Calculated properties

Within DFT (LDA), cubic CTi2 (+1.6% (110) biaxial strain, out-of-plane dimension fixed) is found to have an electronic DOS in a window of about ±0.4 eV centered on the Fermi energy of 0.534 states/eV per atom. C7GeSn8 (space group P3m1) was studied in rev-vdW-DF2 (remark: doubtful), where its electronic DOS in a window of about ±0.4 eV centered on the Fermi energy equals 0.150 states/eV per atom. NaTl (space group Cmmm) was studied in DFT-PBE, where its electronic DOS in a window of about ±0.4 eV centered on the Fermi energy equals 0.504 states/eV per atom and its ΔE relative to the Fd-3m configuration equals 20.88 meV/atom. Ca2O4Ru (space group Cmce) ((001) biaxial strain, ε = +2%) was studied in DFT-r2SCAN, where its electronic DOS in a window of about ±0.4 eV centered on the Fermi energy equals 0.209 states/eV per atom, its spin polarization near the Fermi level equals -77.61 %, its largest atomic spin magnetic moment equals 1.452 μ_B, its strain energy equals 6.521 meV/atom and its mean in-plane stress (negative in compression) equals 4.283 GPa. Experiment gives unstrained Ca2O4Ru (S-Pbca (insulating)) an ordered moment of 1.3 μB (for Ru, neutron powder diffraction). Al5Cu (space group Pmmn) was studied in LAK, where its electronic DOS in a window of about ±0.4 eV centered on the Fermi energy equals 0.360 states/eV per atom. Within DFT (LDA), N2TiVW2 (space group C2221) is found to have an electronic DOS in a window of about ±0.4 eV centered on the Fermi energy of 0.450 states/eV per atom. Within DFT-PBE, CrNbVN3 (space group P-62m) is found to have an electronic DOS in a window of about ±0.4 eV centered on the Fermi energy of 0.367 states/eV per atom, a spin polarization near the Fermi level of 28.12 %, a largest atomic spin magnetic moment of 1.140 μ_B and a ΔE relative to the P-6 configuration of -5.045 meV/atom. Within DFT-PBE, C2PbSi2Sn (space group P3m1) is found to have an electronic DOS in a window of about ±0.4 eV centered on the Fermi energy of 0.239 states/eV per atom.